We ran HSE06+D3 on BaCrO4 in Pnma and found that its C33 is 110 GPa, its C44 is 2.1 GPa and its C66 is 18.3 GPa. When half-Heusler TiCoSb in F-43m is calculated with optB88-vdW, the C33 is 257 GPa, the C44 is 65.4 GPa and the C66 is 65.4 GPa. When YbTe in Fm-3m is calculated with PBE0, the C33 is 93.1 GPa, the C44 is 19.9 GPa and the C66 is 19.9 GPa. When Zr2InC MAX phase in P63/mmc, #194 is calculated with HSE06 hybrid DFT, the C33 is 240 GPa, the C44 is 82.0 GPa and the C66 is 106 GPa. When Ta4AlC3 MAX phase is calculated with r2SCAN+D3, the C33 is 403 GPa, the C44 is 191 GPa and the C66 is 154 GPa. We ran r2SCAN+D3 on A15 trimolybdenum silicide in Pm-3n, #223 and found that its C33 is 518 GPa, its C44 is 125 GPa and its C66 is 125 GPa. Measurements on it find a C44 of 130 GPa (single crystal, nanoindentation). We ran DFT-LDA on cubic perovskite potassium trifluoronickelate and found that its C33 is 195 GPa, its C44 is 36.7 GPa and its C66 is 36.7 GPa. We ran AM05 on europium(II) oxide in Fm-3m, #225 and found that its C33 is 229 GPa, its C44 is 58.9 GPa and its C66 is 58.9 GPa. Experimentally, it has a C44 of 54 GPa (ultrasonic velocity). We ran BLYP on rock-salt LiCl in Fm-3m and found that its C33 is 41.1 GPa, its C44 is 24.3 GPa and its C66 is 24.3 GPa. Measurements on it find a C44 of 24.6 GPa (single crystal, 300 K). We ran r2SCAN+D4 on hexagonal close-packed zinc metal and found that its C33 is 74.5 GPa, its C44 is 50.0 GPa and its C66 is 77.7 GPa. Experimentally, it has a C33 of 61 GPa (hcp, single crystal, 298 K), a C44 of 38.79 GPa (single crystal, 295 K) and a C66 of 67 GPa (single crystal, 298 K). We ran DFT-LDA on gahnite (zinc aluminate) and found that its C33 is 314 GPa, its C44 is 147 GPa and its C66 is 147 GPa. As measured, ZnAl2O4 (Fd-3m) has a C44 of 139 GPa (spinel, single crystal, 298 K, Brillouin scattering). We ran RPBE on epsilon-cobalt monosilicide and found that its C33 is 348 GPa, its C44 is 116 GPa and its C66 is 116 GPa. As measured, it has a C44 of 115.9 GPa (single crystal, 300 K). We ran BLYP on orthorhombic aluminium tungstate and found that its C33 is 138 GPa, its C44 is 47.1 GPa and its C66 is 37.1 GPa. When smithsonite (zinc(II) carbonate) in R-3c, #167 is calculated with optB88-vdW, the C33 is 152 GPa, the C44 is 41.9 GPa and the C66 is 68.4 GPa. We ran rVV10 on rutile nickel difluoride in P42/mnm, #136 and found that its C33 is 211 GPa, its C44 is 38.2 GPa and its C66 is 93.7 GPa. When it is measured, the C33 is 220.8 GPa (300 K, ultrasonic pulse superposition), the C44 is 46.5 GPa (300 K, ultrasonic pulse superposition) and the C66 is 99.4 GPa (300 K, ultrasonic pulse superposition). When LaRu4Sb12 in Im-3, #204 is calculated with r2SCAN+rVV10, the C33 is 216 GPa, the C44 is 45.9 GPa and the C66 is 45.9 GPa. We ran B3LYP on AlTi4N3 MAX phase and found that its C33 is 372 GPa, its C44 is 157 GPa and its C66 is 150 GPa. We ran vdW-DF-cx on cubic RbBH4 in F-43m and found that its C33 is 32.9 GPa, its C44 is 5.2 GPa and its C66 is 5.2 GPa. When rocksalt vanadium mononitride in Fm-3m, #225 is calculated with vdW-DF3-opt2, the C33 is 656 GPa, the C44 is 127 GPa and the C66 is 127 GPa. Experiment gives VN (Fm-3m) a C44 of 133 GPa (film, line-focus acoustic microscopy). We ran rVV10 on Ti2AlC MAX phase in P63/mmc and found that its C33 is 274 GPa, its C44 is 111 GPa and its C66 is 118 GPa. We ran revPBE+D3 on hübnerite (manganese(II) tungstate) (remark: D3 may have made this false) and found that its C33 is 258 GPa, its C44 is 64.9 GPa and its C66 is 38.1 GPa. When alpha-tantalum metal is calculated with HSE06+D3, the C33 is 308 GPa, the C44 is 93.8 GPa and the C66 is 93.8 GPa. Experimentally, it has a C44 of 82.6 GPa (cubic, single crystal, 298 K). We ran revTPSS on rocksalt caesium fluoride in Fm-3m, #225 and found that its C33 is 39.9 GPa, its C44 is 7.5 GPa and its C66 is 7.5 GPa. Experiment gives it a C44 of 7.03 GPa (NaCl structure). When rhombohedral BFO is calculated with r2SCAN0, the C33 is 154 GPa, the C44 is 33.8 GPa and the C66 is 62.0 GPa. In experiments on BiFeO3 (R3c), the C44 is 40 GPa (by acoustic pump-probe spectroscopy, on a single crystal). When AuGa2 in Fm-3m, #225 is calculated with BEEF-vdW, the C33 is 63.1 GPa, the C44 is 18.2 GPa and the C66 is 18.2 GPa. When rhombohedral elemental antimony is calculated with r2SCAN+D4, the C33 is 39.3 GPa, the C44 is 36.3 GPa and the C66 is 38.5 GPa. Experiment gives it a C33 of 44.8 GPa (trigonal, single crystal, 298 K), a C44 of 39.5 GPa (295 K, quoted from Pace et al.) and a C66 of 34.2 GPa (single crystal, 298 K). We ran B3LYP on L12 ZrRh3 in Pm-3m and found that its C33 is 331 GPa, its C44 is 136 GPa and its C66 is 136 GPa. When ilmenite (ferrous titanate) is calculated with RPBE, the C33 is 207 GPa, the C44 is 40.8 GPa and the C66 is 66.5 GPa. When rocksalt calcium monoselenide is calculated with r2SCAN+rVV10, the C33 is 123 GPa, the C44 is 29.8 GPa and the C66 is 29.8 GPa. When Cu3SbSe4 in I-42m, #121 is calculated with r2SCAN0, the C33 is 87.8 GPa, the C44 is 39.4 GPa and the C66 is 40.2 GPa. We ran r2SCAN+rVV10 on BeAl2O4 in Pnma and found that its C33 is 537 GPa, its C44 is 151 GPa and its C66 is 151 GPa. We ran AM05 on titanium aluminium carbide 312 MAX phase and found that its C33 is 310 GPa, its C44 is 127 GPa and its C66 is 148 GPa.